Sc4SbTe4 (#12)
functional: r2SCAN+rVV10
crystal density: 5.42 g cm⁻³
formation energy with respect to competing phases: 6 meV per atom
atomization energy per atom: 4.65 eV atom⁻¹
density of states at the Fermi level: 0.30 per eV per atom

Ti5VC3(010) surface (#12)
functional: RPBE
E_ads(H) from RPBE: -1.12 eV

SrAl2SiO3N2 (#19)
functional: an estimate of Ce³⁺'s light (PBEsol ΔSCF and a learned potential's force constants, scaled to measurement)
estimated photon energy of 5d → 4f emission from trivalent cerium: 2.93 eV

ordered Zr0.2Ti0.8C (#87)
functional: r²SCAN
crystal density: 5.29 g cm⁻³
formation energy with respect to competing phases: 58 meV per atom
atomization energy per atom: 7.18 eV atom⁻¹
density of states at the Fermi level: 0.13 per eV per atom

NaInTe2 (#166)
functional: r2SCAN+rVV10
net magnetic moment μ: 0.0 Bohr magnetons per atom

BaAs2O6 (#15)
functional: r2SCAN+rVV10
ΔH_f: -2.0 eV atom⁻¹

LaNb7O19 (P321)
functional: HSE
computed E_g: 3.6 eV

orthorhombic LaYO3 (Pnma), (001) surface
functional: r²SCAN
surface energy σ: 1.2 J/m2

CuAlGeSe4 (#82)
functional: derived from HSE06, and from the study of doping limits (r2SCAN, against HSE06's band edges)
width of the Fermi-level window between the doping limits: 1.10 eV

Ni2Te (#164)
functional: r2SCAN+rVV10
mean atomic volume: 17 Å³/atom

CaPtSn (#62)
functional: r²SCAN
ΔH_f: -1.0 eV atom⁻¹

PbFCl-type LaSeF (P4/nmm), (111) surface
functional: r²SCAN
surface energy σ: 0.6 J/m2

Mg2Sn2As3P (C2), (30-1) surface
functional: r2SCAN+rVV10
IP: 5.3 eV

CuGa3As2Te2 (#115), hydrogen interstitial defect
functional: the study of a defect (r2SCAN+rVV10, against HSE06's band edges)
defect formation energy at mid-gap under the most favorable growth conditions: 1.99 eV

TiVIr2 (#63)
functional: r²SCAN
ΔH_f: -0.8 eV atom⁻¹

fluorite-type cobalt disilicide(111) surface, without spin polarization
functional: r²SCAN
work function: 5.2 eV
expt.: CoSi2 (Fm-3m): work function 4.4 eV (approximate mid-value of reported values)

Li2TiN2 (#164), neutral vacancy on the nitrogen sublattice
functional: r2SCAN with the RPA's correction
RPA-corrected nitrogen vacancy formation energy: 2.98 eV

Hg8Cd7CrTe8S8 (P1)
functional: r2SCAN+rVV10
remark: the magnetic order is undecided
net magnetic moment μ: 0.1 Bohr magnetons per atom

pyrochlore Y2Ti2O7 (Fd-3m)
functional: derived from HSE06, and from the study of doping limits (r2SCAN, against HSE06's band edges)
width of the Fermi-level window between the doping limits: 2.51 eV

Sm6NpO12 (#148)
functional: a search for hops corrected in HSE06 (with a learned potential, which alone relaxed some or all structures)
HSE06-calculated migration energy E_m of Cu_i along the easiest route: 1.435 eV

titanium(III) oxyfluoride(130) surface (#84)
functional: r²SCAN
surface energy σ: 0.7 J/m2

SrIrGa3 (I4mm), (100) surface
functional: r²SCAN
work function: 3.6 eV

rhombohedral lanthanum aluminium oxide (#167), nickel interstitial defect
functional: the study of a defect (r2SCAN, against HSE06's band edges)
defect formation energy at mid-gap under the most favorable growth conditions: 4.24 eV
energy to form the interstitial from its elemental reservoir at a mid-gap Fermi level: 4.24 eV

CsPaO3 (#221)
functional: DD-r2SCANH with spin-orbit coupling
computed E_g: 4.8 eV